{"formula": "SrMgF4", "sg": "P4/mmm", "experiment": "SrMgF4 (P21): volume 13.31 Å³/atom (298 K, diffraction)", "xc": "SevenNet-0 (machine-learned potential)", "volume per atom [Å3/atom]": 13.5}
{"formula": "zircon-type ZrSiO4", "experiment": "volume 10.94 Å³/atom (diffraction)", "xc": "DFT (PBE)", "volume per atom [Å3/atom]": 11.2}
{"formula": "LiMnAs", "sg": "P4/nmm, no. 129", "xc": "MACE-MPA-0 (machine-learned potential)", "remark": "not the ground state", "volume per atom [Å3/atom]": 16.4}
{"formula": "alpha-quartz SiO2", "sg": "P3221, no. 154", "experiment": "volume 12.57 Å³/atom (diffraction)", "xc": "PBEsol+U", "volume per atom [Å3/atom]": 12.0}
{"formula": "InGaSSe", "sg": "R3m, no. 160", "xc": "PET-MAD-S 1.6+D3(BJ) (machine-learned potential)", "volume per atom [Å3/atom]": 25.2}
{"formula": "TiGeSi", "sg": "Fdd2, no. 43", "xc": "DFT-LDA", "volume per atom [Å3/atom]": 14.3}
{"formula": "BaAgO2", "sg": "Cmcm", "xc": "PET-OMAD-S (machine-learned potential)", "volume per atom [Å3/atom]": 17.8}
{"formula": "cubic perovskite SrTaO3", "xc": "DFT (PBE)", "volume per atom [Å3/atom]": 13.4}
{"formula": "KBiAlTaO6", "sg": "P4mm, no. 99", "xc": "DFT (PBE)", "volume per atom [Å3/atom]": 12.3}
{"formula": "Be2BrCl3", "sg": "Cm", "xc": "rev-vdW-DF2", "volume per atom [Å3/atom]": 22.9}
{"formula": "ZrMn2 Laves phase", "xc": "SevenNet-0 (machine-learned potential)", "volume per atom [Å3/atom]": 14.5}
{"formula": "Pt3Pd3Si2Ge", "sg": "P-6", "xc": "PET-OMat-S (machine-learned potential)", "volume per atom [Å3/atom]": 15.1}